DFT results

At the r2SCAN meta-GGA level, Ba2MgF6 (space group I4/mmm) shows a bulk modulus of 68 GPa.
At the r2SCAN+rVV10 level, K2Hg3Se4 (space group Ibam) shows a calculated least direct gap of 1.63 eV.
At the r2SCAN meta-GGA level, Al4As2O9 (space group P-3c1) (remark: or more) shows an electron mass in the heaviest direction of 50 mₑ.
At the r2SCAN+U level, Li3CoF5 (space group P21/c) shows a volume of 9.4 Å³/atom.
At the HSE06 hybrid DFT level, RuSbAs (space group P21/c) shows a calculated least direct gap of 1.11 eV.
According to r2SCAN+rVV10, In2GaAl5As8 (space group P-42m) has a volume of 23.9 Å³/atom.
At the r2SCAN meta-GGA level, Y2NbRu3 (space group Cmmm) shows a net moment of 0.00 μB/atom.
Experimentally, LaTaON2 (alloy, Imma) has a band gap of 2.0 eV (optical measurement). According to HSE06 hybrid DFT, LaTaON2 (space group C2) has a calculated least direct gap of 2.18 eV.